Computed values

[r²SCAN] tetragonal SrMg2Zn2 in I4/mmm, tetragonal: volume = 24.0 Å³ per atom
[GGA-PBEsol] rhombohedral Ta2Nb3Mn in R-3m, rhombohedral: volume = 16.8 Å³ per atom
[r²SCAN+D3(BJ)] trigonal Zr2SnS2Se4 in P3m1, trigonal: volume = 24.7 Å³ per atom
[GGA-PBEsol] monoclinic Be3ZnSeTe3 in Pm, monoclinic, (100) plane strained biaxially by -1%: volume = 21.8 Å³ per atom
[GGA-PBEsol] tetragonal Na2HgF5 in P4/mmm, tetragonal: volume = 17.8 Å³ per atom
[PET-OMat-S (machine-learned potential)] monoclinic CuNi5B6 in Cm, monoclinic: volume = 9.0 Å³ per atom
[optB88-vdW] TiAl3-type Pd3In in I4/mmm, tetragonal: volume = 16.6 Å³ per atom
[GGA-PBEsol] rhombohedral YTlSe2 in R-3m, rhombohedral: volume = 27.8 Å³ per atom
[LDA] orthorhombic Zr3HfCN3 in Amm2, orthorhombic: volume = 11.8 Å³ per atom
[SCAN] tetragonal LaNi2P2 in I4/mmm, tetragonal, at 7.5 GPa: volume = 14.5 Å³ per atom; vs measured: LaNi2P2 (I4/mmm) at ambient pressure: volume = 15.47 Å³/atom (diffraction)
[GGA-PBEsol] trigonal In2AlP2As in P3m1, trigonal: volume = 24.5 Å³ per atom
[HSE] GaBP2 in P-4m2, at 4 GPa: volume = 15.1 Å³ per atom